Computed values

According to rev-vdW-DF2, orthorhombic SiCN$_{2}$H$_{5}$BrCl$_{2}$ in Pmm2 (at 1 GPa) has a lattice constant a of 5.380 Å, a lattice constant b of 5.684 Å, a lattice constant c of 5.616 Å, a density of 2.166 g/cm³, a mean distance to the nearest neighbour of 1.504 Å and a shortest distance from C to its first shell of neighbours of 1.091 Å.
At the PBE level, orthorhombic NiFe$_{5}$ in Cmmm (+2.25% shear strain between [100] and [010]) shows a net magnetic moment of 2.25 μB per atom.
According to optB88-vdW, orthorhombic ordered W$_{0.75}$Mo$_{0.25}$Se$_{2}$ in Pmm2 (+3% biaxial strain in the (010) plane) has a hole mass (harmonic mean over directions) of 0.757 m_e.
At the PBE level, monoclinic Al$_{2}$GaN$_{3}$ in Cm (+2.4% biaxial strain in the (001) plane) shows a hole mass (harmonic mean over directions) of 0.633 m_e, an energy relative to the unstrained cell of 13.84 meV/atom and a mean in-plane stress, positive in tension of 8.143 GPa.
According to PBE, tetragonal PbAu$_{2}$GeSe$_{4}$ in I-4 has a volume of 29.1 Å³ per atom.
According to PBEsol, MgZn2O3 in Imm2 (-2.4% uniaxial strain along [001]) has an energy relative to the unstrained cell of 1.112 meV/atom and a uniaxial stress, positive in tension of -1.134 GPa.
According to PBE, Fe3Co2Pt in Imma (-0.5% biaxial strain in the (001) plane) has a net magnetic moment of 2.03 μB per atom.
At the r2SCAN level, a sheet of NiCl2 (+1.2% biaxial strain in its plane) shows a lowest optical phonon at the zone centre (negative if imaginary) of 168.2 cm⁻¹.
According to PBE+D3(BJ), cubic BiSe in Fm-3m has a formation energy of -0.19 eV per atom. In experiments on BiSe (P-3m1), the formation enthalpy is -44 kJ/mol (298.15 K, solution calorimetry).
At the PBEsol level, Ba2CuTeO6 in I4/mmm shows a formation energy of -1.86 eV per atom.
At the HSE06 level, a sheet of PbTiBr6 (+0.8% uniaxial strain along a shortest lattice vector) shows an electron affinity of 4.79 eV.
According to PBE, tetragonal Ni$_{2}$YSi$_{2}$ in I4/mmm (at 8 GPa) has a calculated band gap of 0.00 eV.
At the PBEsol level, Hf3ZrO8 in Pmm2 (+1.5% biaxial strain in the (100) plane) shows a lattice constant a of 3.520 Å, a lattice constant b of 7.227 Å, a lattice constant c of 5.219 Å, a density of 9.437 g/cm³, a mean distance to the nearest neighbour of 2.054 Å and a shortest distance from Zr to its first shell of neighbours of 2.056 Å.
At the r2SCAN level, trigonal Ta$_{5}$Ti$_{3}$C$_{4}$ in P3m1 (-1.5% uniaxial strain along [0001]) (remark: doubtful: the average over energy may be far from the value at the Fermi level itself, and can even change the other way) shows a density of states within about 0.4 eV of the Fermi level of 0.587 states/eV per atom.
At the PBEsol level, tetragonal CrZr$_{2}$B$_{2}$ in P4/mbm (spins ferromagnetic) shows a net magnetic moment of 0.00 μB per atom.
According to PBE, trigonal Pb$_{5}$SnSi$_{2}$ in P3m1 has a volume of 36.3 Å³ per atom.
According to PBE, monoclinic Ti$_{4}$Zr$_{3}$N$_{7}$ in C2/m (+0.8% uniaxial strain along [001]) has a density of states within about 0.4 eV of the Fermi level of 0.401 states/eV per atom.
According to PBEsol, hexagonal CoMnGe in P6$_{3}$/mmc has a density of states within about 0.2 eV of the Fermi level of 0.795 states/eV per atom, a spin polarisation near the Fermi level of -11.33 % and a largest spin moment on one atom of 2.494 μB. In the lab, it shows an ordered moment of 2.4 μB (hexagonal Ni2In-type, for Mn, NMR).
At the PBE+D3(BJ) level, rhombohedral CdSnPBi in R3m (remark: without LO-TO splitting) shows a highest zone-center phonon frequency of 291 cm⁻¹.
According to PBE, cubic BiPtRhLi in F-43m (at 9 GPa) has a volume of 15.9 Å³ per atom.
At the PBEsol level, Y3Pt2Ga9 in Immm (-0.5% biaxial strain in the (100) plane) shows a density of states within about 0.4 eV of the Fermi level of 0.329 states/eV per atom.
At the revPBE level, cubic TiZrBa$_{2}$O$_{6}$ in Fm-3m (started as R3m) shows a calculated band gap of 2.42 eV. When TiZrBa2O6 (alloy, Pm-3m) is measured, the band gap is 3.3 eV (diffuse reflectance).
At the r2SCAN level, a sheet of GaTe shows a lowest optical phonon at the zone centre (negative if imaginary) of 44.74 cm⁻¹.
According to PBE, hexagonal Zn$_{12}$CuNi$_{2}$La$_{3}$ in P-62m has a lattice constant a of 9.451 Å and a lattice constant c of 4.185 Å.